CaCu6Ga2 (P4/mmm, #123) by DFT-HSE06 -> bulk modulus 82 GPa
CaIn2SiO6 (Cc, #9), -3.6% biaxial strain in the (001) plane, other dimensions held by DFT-PBEsol (remark: doubtful) -> hole mass (harmonic mean over directions) 1.830 m_e
YZn4Ga2 (Cmmm, #65), at 5 GPa by r²SCAN+SOC -> density of states within about 0.2 eV of the Fermi level 0.263 states/eV per atom
B1 lanthanum monosulphide by r²SCAN+SOC -> density of states within about 0.2 eV of the Fermi level 0.527 states/eV per atom
C3I6 (P-1), on the lattice of C3Br6 by HSE06+D3(BJ) -> calculated smallest direct gap 1.207 eV
In3GaGe4O14 (R-3m, #166) by MACE-MPA-0 (machine-learned potential) -> formation energy -1.75 eV/atom
ordered Sc0.5Al0.5N (Pca21, #29) by DFT-PBEsol -> hole mass (harmonic mean over directions) 0.543 m_e
Fe3CoNi8 (Cmmm, #65), +0.5% biaxial strain in the (001) plane by r²SCAN+rVV10 -> density of states within about 0.4 eV of the Fermi level 0.521 states/eV per atom, spin polarisation near the Fermi level -47.45 %, largest spin moment on one atom 3.125 μB
MoCo5 (Cmmm, #65) by DFT-PBEsol -> net magnetic moment 0.70 μB/atom
ZrNbP2 (P-6m2, #187), at 5 GPa by HSE12 -> calculated band gap 0.00 eV
Ca2Co3Cd (R-3m, #166), spins 120° order by DFT-HSE06 (remark: doubtful) -> energy relative to the parallel start 214.7 meV per Co atom
γ-Cu3Sn (Fm-3m) by DFT-PBEsol -> volume 13.9 Å³/atom; vs expt.: Cu3Sn (Cmcm): volume 14.28 Å³/atom (293 K, diffraction)